crystal, symmetry, system, theory, remark, theoretical band-gap energy [eV], lab value
Cs2CeI6, Fm-3m, "(111) slab, 20.3-Å-thick slab", HSEsol, -, 1.86, -
Cd2Hg4SeS5, P1, -, BLYP+D3, -, 0.00, -
Au8Cu6InGa, Cmmm, -, PBEsol, -, 0.00, -
KNa2VO4, I-42m, "(100) slab, 14.3-Å-thick slab", HSE03, -, 4.75, -
SiSSe, P2_1/c, "2D slab, 3-layer-thick film", HISS, doubtful: the cell may not be fully relaxed, 4.32, -
PbSnSSe, R3m, "(11-20) slab, 8.4-Å-thick slab", PBEsol, "doubtful: the cells may differ in a second way, such as a distortion that only some of them made, so their differences needn't come from the stated change", 0.77, -
Ca4InSb, P4/mmm, "(101) surface, 4.3 Å film", HSE06, -, 0.39, -
Ca5Ga2N4, Cmce, -, HSE06, -, 0.00, -
Ti3Ru3Ni2Al2, Amm2, "(010) slab, 4.1-Å-thick slab", HSEsol, -, 0.00, -
Au2In2SnBi, R3m, "(11-20) slab, 9.3-Å-thick slab", r2SCAN+SOC, -, 0.00, -
Ti6Co2NiPd3, Cmmm, -, optB86b-vdW, -, 0.00, -
La2Sb, P4/nmm, -, HSE03, -, 0.00, "La2Sb (I4/mmm): band gap = 0 eV (a metal, no gap)"